Computed values

Within DFT-r2SCAN, zircon-type yttrium orthovanadate is found to have a lattice thermal conductivity along the a axis at 300 K from the Boltzmann transport equation with r2SCAN of 8.09 W m⁻¹ K⁻¹, a b-axis κ$_l$ at T = 300 K obtained by solving the BTE with the r²SCAN functional of 8.09 W m⁻¹ K⁻¹, a c-axis κ$_{lat}$ at 300 K from first-principles Boltzmann transport (r²SCAN) of 11.51 W m⁻¹ K⁻¹, a MFP below which phonons contribute 50% of κ$_{lat}$ at 300 K (r²SCAN, BTE) of 23.9 nm, an isotopically pure average lattice thermal conductivity at 300 K (r2SCAN, BTE) of 9.24 W m⁻¹ K⁻¹ and a four-phonon contribution to the total scattering rate of heat-carrying phonons at 300 K (BTE, r2SCAN) of 8.1 %. In the lab, it shows a thermal conductivity of 8.9 W/(m K) (in the basal plane, 295 K, quasi-one-dimensional flash method) and a thermal conductivity of 12.1 W/(m K) (along c, 295 K, quasi-one-dimensional flash method).

Zn$_2$VIO$_7$ in Pc, No. 7 was studied in DFT-r2SCAN, where its lattice thermal conductivity along the a axis at 300 K from the Boltzmann transport equation with r2SCAN equals 1.95 W m⁻¹ K⁻¹, its b-axis κ$_l$ at T = 300 K obtained by solving the BTE with the r²SCAN functional equals 1.26 W m⁻¹ K⁻¹, its c-axis κ$_{lat}$ at 300 K from first-principles Boltzmann transport (r²SCAN) equals 1.76 W m⁻¹ K⁻¹, its MFP below which phonons contribute 50% of κ$_{lat}$ at 300 K (r²SCAN, BTE) equals 12.7 nm, its isotopically pure average lattice thermal conductivity at 300 K (r2SCAN, BTE) equals 1.66 W m⁻¹ K⁻¹ and its four-phonon contribution to the total scattering rate of heat-carrying phonons at 300 K (BTE, r2SCAN) equals 14.0 %.

Hg$_2$CdTe$_2$S in Cmc2$_1$, No. 36 was studied in r2SCAN+rVV10, where its lattice thermal conductivity along the a axis at 300 K from the Boltzmann transport equation with r2SCAN equals 0.40 W m⁻¹ K⁻¹, its b-axis κ$_l$ at T = 300 K obtained by solving the BTE with the r²SCAN functional equals 0.42 W m⁻¹ K⁻¹, its c-axis κ$_{lat}$ at 300 K from first-principles Boltzmann transport (r²SCAN) equals 0.50 W m⁻¹ K⁻¹, its MFP below which phonons contribute 50% of κ$_{lat}$ at 300 K (r²SCAN, BTE) equals 5.9 nm, its isotopically pure average lattice thermal conductivity at 300 K (r2SCAN, BTE) equals 0.44 W m⁻¹ K⁻¹ and its four-phonon contribution to the total scattering rate of heat-carrying phonons at 300 K (BTE, r2SCAN) equals 41.0 %.

Within DFT-r2SCAN, SrCu$_2$O$_2$ in I4$_1$/amd, No. 141 is found to have a lattice thermal conductivity along the a axis at 300 K from the Boltzmann transport equation with r2SCAN of 2.45 W m⁻¹ K⁻¹, a b-axis κ$_l$ at T = 300 K obtained by solving the BTE with the r²SCAN functional of 2.45 W m⁻¹ K⁻¹, a c-axis κ$_{lat}$ at 300 K from first-principles Boltzmann transport (r²SCAN) of 2.66 W m⁻¹ K⁻¹, a MFP below which phonons contribute 50% of κ$_{lat}$ at 300 K (r²SCAN, BTE) of 9.2 nm, an isotopically pure average lattice thermal conductivity at 300 K (r2SCAN, BTE) of 2.53 W m⁻¹ K⁻¹ and a four-phonon contribution to the total scattering rate of heat-carrying phonons at 300 K (BTE, r2SCAN) of 20.5 %.

Within DFT-r2SCAN, BiScTeO$_6$ in P$\bar{3}$1c, No. 163 is found to have a lattice thermal conductivity along the a axis at 300 K from the Boltzmann transport equation with r2SCAN of 3.71 W m⁻¹ K⁻¹, a b-axis κ$_l$ at T = 300 K obtained by solving the BTE with the r²SCAN functional of 3.71 W m⁻¹ K⁻¹, a c-axis κ$_{lat}$ at 300 K from first-principles Boltzmann transport (r²SCAN) of 3.32 W m⁻¹ K⁻¹, a MFP below which phonons contribute 50% of κ$_{lat}$ at 300 K (r²SCAN, BTE) of 15.0 nm, an isotopically pure average lattice thermal conductivity at 300 K (r2SCAN, BTE) of 3.59 W m⁻¹ K⁻¹ and a four-phonon contribution to the total scattering rate of heat-carrying phonons at 300 K (BTE, r2SCAN) of 7.9 %.

CaGd$_2$Te$_4$ in P2/m, No. 10 was studied in r2SCAN+rVV10 (remark: without scattering by spins), where its lattice thermal conductivity along the a axis at 300 K from the Boltzmann transport equation with r2SCAN equals 3.11 W m⁻¹ K⁻¹, its b-axis κ$_l$ at T = 300 K obtained by solving the BTE with the r²SCAN functional equals 4.05 W m⁻¹ K⁻¹, its c-axis κ$_{lat}$ at 300 K from first-principles Boltzmann transport (r²SCAN) equals 2.44 W m⁻¹ K⁻¹, its isotopically pure average lattice thermal conductivity at 300 K (r2SCAN, BTE) equals 3.15 W m⁻¹ K⁻¹ and its κ$_L$ along the highest-κ direction at 300 K (r2SCAN, BTE) equals 4.05 W m⁻¹ K⁻¹.

Within DFT-r2SCAN, SrAlTaO$_5$ in C2/c, No. 15 is found to have a lattice thermal conductivity along the a axis at 300 K from the Boltzmann transport equation with r2SCAN of 4.73 W m⁻¹ K⁻¹, a b-axis κ$_l$ at T = 300 K obtained by solving the BTE with the r²SCAN functional of 3.22 W m⁻¹ K⁻¹, a c-axis κ$_{lat}$ at 300 K from first-principles Boltzmann transport (r²SCAN) of 4.48 W m⁻¹ K⁻¹, a MFP below which phonons contribute 50% of κ$_{lat}$ at 300 K (r²SCAN, BTE) of 15.7 nm, an isotopically pure average lattice thermal conductivity at 300 K (r2SCAN, BTE) of 4.39 W m⁻¹ K⁻¹ and a four-phonon contribution to the total scattering rate of heat-carrying phonons at 300 K (BTE, r2SCAN) of 11.7 %.

SrMg$_3$SiN$_4$ in I4$_1$/a, No. 88 was studied in DFT-r2SCAN, where its lattice thermal conductivity along the a axis at 300 K from the Boltzmann transport equation with r2SCAN equals 3.53 W m⁻¹ K⁻¹, its b-axis κ$_l$ at T = 300 K obtained by solving the BTE with the r²SCAN functional equals 3.53 W m⁻¹ K⁻¹, its c-axis κ$_{lat}$ at 300 K from first-principles Boltzmann transport (r²SCAN) equals 3.55 W m⁻¹ K⁻¹, its MFP below which phonons contribute 50% of κ$_{lat}$ at 300 K (r²SCAN, BTE) equals 49.7 nm, its isotopically pure average lattice thermal conductivity at 300 K (r2SCAN, BTE) equals 3.57 W m⁻¹ K⁻¹ and its four-phonon contribution to the total scattering rate of heat-carrying phonons at 300 K (BTE, r2SCAN) equals 7.6 %.

fluorite cadmium fluoride was studied in DFT-r2SCAN, where its lattice thermal conductivity along the a axis at 300 K from the Boltzmann transport equation with r2SCAN equals 4.46 W m⁻¹ K⁻¹, its b-axis κ$_l$ at T = 300 K obtained by solving the BTE with the r²SCAN functional equals 4.46 W m⁻¹ K⁻¹, its c-axis κ$_{lat}$ at 300 K from first-principles Boltzmann transport (r²SCAN) equals 4.46 W m⁻¹ K⁻¹, its MFP below which phonons contribute 50% of κ$_{lat}$ at 300 K (r²SCAN, BTE) equals 3.4 nm, its isotopically pure average lattice thermal conductivity at 300 K (r2SCAN, BTE) equals 4.47 W m⁻¹ K⁻¹ and its four-phonon contribution to the total scattering rate of heat-carrying phonons at 300 K (BTE, r2SCAN) equals 9.0 %. When it is measured, the thermal conductivity is 4.3 W/(m K) (300 K) and the thermal conductivity is 4.4 W/(m K) (300 K, steady-state longitudinal heat flow).

KZnScTe$_3$ in Cmcm, No. 63 was studied in DFT-r2SCAN, where its lattice thermal conductivity along the a axis at 300 K from the Boltzmann transport equation with r2SCAN equals 2.25 W m⁻¹ K⁻¹, its b-axis κ$_l$ at T = 300 K obtained by solving the BTE with the r²SCAN functional equals 0.41 W m⁻¹ K⁻¹, its c-axis κ$_{lat}$ at 300 K from first-principles Boltzmann transport (r²SCAN) equals 1.26 W m⁻¹ K⁻¹, its MFP below which phonons contribute 50% of κ$_{lat}$ at 300 K (r²SCAN, BTE) equals 11.0 nm, its isotopically pure average lattice thermal conductivity at 300 K (r2SCAN, BTE) equals 1.32 W m⁻¹ K⁻¹ and its four-phonon contribution to the total scattering rate of heat-carrying phonons at 300 K (BTE, r2SCAN) equals 14.7 %.

SiN2 in Pa-3 was studied in DFT-r2SCAN, where its lattice thermal conductivity along the a axis at 300 K from the Boltzmann transport equation with r2SCAN equals 216.65 W m⁻¹ K⁻¹, its b-axis κ$_l$ at T = 300 K obtained by solving the BTE with the r²SCAN functional equals 216.65 W m⁻¹ K⁻¹, its c-axis κ$_{lat}$ at 300 K from first-principles Boltzmann transport (r²SCAN) equals 216.65 W m⁻¹ K⁻¹, its MFP below which phonons contribute 50% of κ$_{lat}$ at 300 K (r²SCAN, BTE) equals 181.8 nm, its isotopically pure average lattice thermal conductivity at 300 K (r2SCAN, BTE) equals 234.74 W m⁻¹ K⁻¹ and its four-phonon contribution to the total scattering rate of heat-carrying phonons at 300 K (BTE, r2SCAN) equals 2.0 %.

ZnAl$_2$GeN$_4$ in I$\bar{4}$2m, No. 121 was studied in DFT-r2SCAN, where its lattice thermal conductivity along the a axis at 300 K from the Boltzmann transport equation with r2SCAN equals 82.09 W m⁻¹ K⁻¹, its b-axis κ$_l$ at T = 300 K obtained by solving the BTE with the r²SCAN functional equals 82.09 W m⁻¹ K⁻¹, its c-axis κ$_{lat}$ at 300 K from first-principles Boltzmann transport (r²SCAN) equals 73.65 W m⁻¹ K⁻¹, its MFP below which phonons contribute 50% of κ$_{lat}$ at 300 K (r²SCAN, BTE) equals 334.7 nm, its isotopically pure average lattice thermal conductivity at 300 K (r2SCAN, BTE) equals 86.87 W m⁻¹ K⁻¹ and its four-phonon contribution to the total scattering rate of heat-carrying phonons at 300 K (BTE, r2SCAN) equals 3.0 %.

CdIn$_2$GeSb$_4$ in I$\bar{4}$2m, No. 121 was studied in r2SCAN+rVV10 (remark: without scattering by electrons), where its lattice thermal conductivity along the a axis at 300 K from the Boltzmann transport equation with r2SCAN equals 6.78 W m⁻¹ K⁻¹, its b-axis κ$_l$ at T = 300 K obtained by solving the BTE with the r²SCAN functional equals 6.78 W m⁻¹ K⁻¹, its c-axis κ$_{lat}$ at 300 K from first-principles Boltzmann transport (r²SCAN) equals 6.65 W m⁻¹ K⁻¹, its isotopically pure average lattice thermal conductivity at 300 K (r2SCAN, BTE) equals 6.78 W m⁻¹ K⁻¹ and its κ$_L$ along the highest-κ direction at 300 K (r2SCAN, BTE) equals 6.78 W m⁻¹ K⁻¹.

Within DFT-r2SCAN, half-Heusler LiGaSi is found to have a lattice thermal conductivity along the a axis at 300 K from the Boltzmann transport equation with r2SCAN of 11.38 W m⁻¹ K⁻¹, a b-axis κ$_l$ at T = 300 K obtained by solving the BTE with the r²SCAN functional of 11.38 W m⁻¹ K⁻¹, a c-axis κ$_{lat}$ at 300 K from first-principles Boltzmann transport (r²SCAN) of 11.38 W m⁻¹ K⁻¹, a MFP below which phonons contribute 50% of κ$_{lat}$ at 300 K (r²SCAN, BTE) of 78.7 nm, an isotopically pure average lattice thermal conductivity at 300 K (r2SCAN, BTE) of 11.80 W m⁻¹ K⁻¹ and a four-phonon contribution to the total scattering rate of heat-carrying phonons at 300 K (BTE, r2SCAN) of 14.8 %.

Within r2SCAN+rVV10, ScInS3 in Cmc21 is found to have a lattice thermal conductivity along the a axis at 300 K from the Boltzmann transport equation with r2SCAN of 8.15 W m⁻¹ K⁻¹, a b-axis κ$_l$ at T = 300 K obtained by solving the BTE with the r²SCAN functional of 1.40 W m⁻¹ K⁻¹, a c-axis κ$_{lat}$ at 300 K from first-principles Boltzmann transport (r²SCAN) of 5.92 W m⁻¹ K⁻¹, a MFP below which phonons contribute 50% of κ$_{lat}$ at 300 K (r²SCAN, BTE) of 59.0 nm, an isotopically pure average lattice thermal conductivity at 300 K (r2SCAN, BTE) of 5.17 W m⁻¹ K⁻¹ and a four-phonon contribution to the total scattering rate of heat-carrying phonons at 300 K (BTE, r2SCAN) of 11.6 %.

Sc$_6$IrO$_{12}$ in R$\bar{3}$, No. 148 was studied in DFT-r2SCAN (remark: without scattering by spins), where its lattice thermal conductivity along the a axis at 300 K from the Boltzmann transport equation with r2SCAN equals 5.92 W m⁻¹ K⁻¹, its b-axis κ$_l$ at T = 300 K obtained by solving the BTE with the r²SCAN functional equals 5.92 W m⁻¹ K⁻¹, its c-axis κ$_{lat}$ at 300 K from first-principles Boltzmann transport (r²SCAN) equals 7.72 W m⁻¹ K⁻¹, its isotopically pure average lattice thermal conductivity at 300 K (r2SCAN, BTE) equals 6.52 W m⁻¹ K⁻¹ and its κ$_L$ along the highest-κ direction at 300 K (r2SCAN, BTE) equals 7.72 W m⁻¹ K⁻¹.

Ba2CaWO6 in I4/m was studied in DFT-r2SCAN, where its lattice thermal conductivity along the a axis at 300 K from the Boltzmann transport equation with r2SCAN equals 1.36 W m⁻¹ K⁻¹, its b-axis κ$_l$ at T = 300 K obtained by solving the BTE with the r²SCAN functional equals 1.36 W m⁻¹ K⁻¹, its c-axis κ$_{lat}$ at 300 K from first-principles Boltzmann transport (r²SCAN) equals 1.42 W m⁻¹ K⁻¹, its MFP below which phonons contribute 50% of κ$_{lat}$ at 300 K (r²SCAN, BTE) equals 1.6 nm, its isotopically pure average lattice thermal conductivity at 300 K (r2SCAN, BTE) equals 1.39 W m⁻¹ K⁻¹ and its four-phonon contribution to the total scattering rate of heat-carrying phonons at 300 K (BTE, r2SCAN) equals 25.9 %.

Within r2SCAN+rVV10, HgCdTeSe in R3m, No. 160 (remark: without scattering by electrons) is found to have a lattice thermal conductivity along the a axis at 300 K from the Boltzmann transport equation with r2SCAN of 0.94 W m⁻¹ K⁻¹, a b-axis κ$_l$ at T = 300 K obtained by solving the BTE with the r²SCAN functional of 0.94 W m⁻¹ K⁻¹, a c-axis κ$_{lat}$ at 300 K from first-principles Boltzmann transport (r²SCAN) of 0.73 W m⁻¹ K⁻¹, an isotopically pure average lattice thermal conductivity at 300 K (r2SCAN, BTE) of 0.87 W m⁻¹ K⁻¹ and a κ$_L$ along the highest-κ direction at 300 K (r2SCAN, BTE) of 0.94 W m⁻¹ K⁻¹.

MgHgZn$_2$Se$_4$ in I$\bar{4}$2m, No. 121 was studied in r2SCAN+rVV10, where its lattice thermal conductivity along the a axis at 300 K from the Boltzmann transport equation with r2SCAN equals 2.67 W m⁻¹ K⁻¹, its b-axis κ$_l$ at T = 300 K obtained by solving the BTE with the r²SCAN functional equals 2.67 W m⁻¹ K⁻¹, its c-axis κ$_{lat}$ at 300 K from first-principles Boltzmann transport (r²SCAN) equals 2.05 W m⁻¹ K⁻¹, its MFP below which phonons contribute 50% of κ$_{lat}$ at 300 K (r²SCAN, BTE) equals 20.7 nm, its isotopically pure average lattice thermal conductivity at 300 K (r2SCAN, BTE) equals 2.51 W m⁻¹ K⁻¹ and its four-phonon contribution to the total scattering rate of heat-carrying phonons at 300 K (BTE, r2SCAN) equals 24.1 %.

In2AlBi3 in I-4m2 was studied in r2SCAN+rVV10 (remark: without scattering by electrons; metallic, and in good metals electrons carry most of the heat; the lattice part leaves out scattering by electrons, so may be too high), where its lattice thermal conductivity along the a axis at 300 K from the Boltzmann transport equation with r2SCAN equals 4.60 W m⁻¹ K⁻¹, its b-axis κ$_l$ at T = 300 K obtained by solving the BTE with the r²SCAN functional equals 4.60 W m⁻¹ K⁻¹, its c-axis κ$_{lat}$ at 300 K from first-principles Boltzmann transport (r²SCAN) equals 2.98 W m⁻¹ K⁻¹, its isotopically pure average lattice thermal conductivity at 300 K (r2SCAN, BTE) equals 4.06 W m⁻¹ K⁻¹ and its κ$_L$ along the highest-κ direction at 300 K (r2SCAN, BTE) equals 4.60 W m⁻¹ K⁻¹.

SnGeTe$_2$ in Pm, No. 6 was studied in r2SCAN+rVV10, where its lattice thermal conductivity along the a axis at 300 K from the Boltzmann transport equation with r2SCAN equals 2.19 W m⁻¹ K⁻¹, its b-axis κ$_l$ at T = 300 K obtained by solving the BTE with the r²SCAN functional equals 2.93 W m⁻¹ K⁻¹, its c-axis κ$_{lat}$ at 300 K from first-principles Boltzmann transport (r²SCAN) equals 2.19 W m⁻¹ K⁻¹, its MFP below which phonons contribute 50% of κ$_{lat}$ at 300 K (r²SCAN, BTE) equals 8.8 nm, its isotopically pure average lattice thermal conductivity at 300 K (r2SCAN, BTE) equals 2.47 W m⁻¹ K⁻¹ and its four-phonon contribution to the total scattering rate of heat-carrying phonons at 300 K (BTE, r2SCAN) equals 13.1 %.

Cd$_2$Si$_2$As$_3$P in C2, No. 5 was studied in DFT-r2SCAN, where its lattice thermal conductivity along the a axis at 300 K from the Boltzmann transport equation with r2SCAN equals 7.66 W m⁻¹ K⁻¹, its b-axis κ$_l$ at T = 300 K obtained by solving the BTE with the r²SCAN functional equals 8.34 W m⁻¹ K⁻¹, its c-axis κ$_{lat}$ at 300 K from first-principles Boltzmann transport (r²SCAN) equals 8.94 W m⁻¹ K⁻¹, its MFP below which phonons contribute 50% of κ$_{lat}$ at 300 K (r²SCAN, BTE) equals 294.0 nm, its isotopically pure average lattice thermal conductivity at 300 K (r2SCAN, BTE) equals 8.49 W m⁻¹ K⁻¹ and its four-phonon contribution to the total scattering rate of heat-carrying phonons at 300 K (BTE, r2SCAN) equals 14.2 %.

Within DFT-r2SCAN, barium indium tantalate in Fm$\bar{3}$m, No. 225 is found to have a lattice thermal conductivity along the a axis at 300 K from the Boltzmann transport equation with r2SCAN of 6.63 W m⁻¹ K⁻¹, a b-axis κ$_l$ at T = 300 K obtained by solving the BTE with the r²SCAN functional of 6.63 W m⁻¹ K⁻¹, a c-axis κ$_{lat}$ at 300 K from first-principles Boltzmann transport (r²SCAN) of 6.63 W m⁻¹ K⁻¹, a MFP below which phonons contribute 50% of κ$_{lat}$ at 300 K (r²SCAN, BTE) of 14.7 nm, an isotopically pure average lattice thermal conductivity at 300 K (r2SCAN, BTE) of 6.66 W m⁻¹ K⁻¹ and a four-phonon contribution to the total scattering rate of heat-carrying phonons at 300 K (BTE, r2SCAN) of 14.4 %.

Be2Ge2As3P in C2 was studied in DFT-r2SCAN, where its lattice thermal conductivity along the a axis at 300 K from the Boltzmann transport equation with r2SCAN equals 40.39 W m⁻¹ K⁻¹, its b-axis κ$_l$ at T = 300 K obtained by solving the BTE with the r²SCAN functional equals 41.84 W m⁻¹ K⁻¹, its c-axis κ$_{lat}$ at 300 K from first-principles Boltzmann transport (r²SCAN) equals 41.24 W m⁻¹ K⁻¹, its MFP below which phonons contribute 50% of κ$_{lat}$ at 300 K (r²SCAN, BTE) equals 300.3 nm, its isotopically pure average lattice thermal conductivity at 300 K (r2SCAN, BTE) equals 44.95 W m⁻¹ K⁻¹ and its four-phonon contribution to the total scattering rate of heat-carrying phonons at 300 K (BTE, r2SCAN) equals 5.0 %.